Simulation summary

compound	space group	system	method	result	observed
CaMg2Bi2	P63/mmc	compare: structure	RPBE	volume in RPBE 32.47 Å³ per atom; formation energy in RPBE -0.496 eV per atom	CaMg2Bi2 (P-3m1): volume = 29.76 Å³/atom (diffraction)
natroxalate (C2Na2O4)	-	-	DFT-r2SCAN	density 2.39 g/cm³; energy above competing phases 18 meV/atom; cohesive energy 5.24 eV/atom	-